Q: What does HSE06 give for Nb2Cr2CN2 (space group Imm2)?
A: The mean density of states in a window of roughly ±0.2 eV centred on EF is 0.230 states/eV per atom, the near-EF spin polarization is -36.80 % and the max. atomic spin moment ms is 2.599 μ_B.

Task: estimate the LDA result for Ni3Cu (space group Pmm2).
Answer: mean density of states in a window of roughly ±0.2 eV centred on EF 1.445 states/eV per atom, ⟨vF⟩ 1.873 10⁵ m/s, near-EF spin polarization -67.26 %, max. atomic spin moment ms 0.490 μ_B, magnetocrystalline anisotropy K per atom (K > 0 for an easy axis) -0.018 meV per atom and magnetocrystalline anisotropy energy density (positive for an easy axis) -0.282 MJ/m³

Task: estimate the RPA@PBEsol result for monoclinic FeV2S6 (space group C2/m) (remark: doubtful: it includes the strain energy of another functional's geometry).
Answer: enthalpy of formation -0.83 eV/atom

Task: estimate the LMBJ result for chalcopyrite silver aluminum selenide (space group I-42d) (+1.6% uniaxial strain along [110]).
Answer: computed VBM–CBM gap 2.35 eV
As measured, unstrained AgAlSe2 (I-42d) has a band gap of 2.55 eV.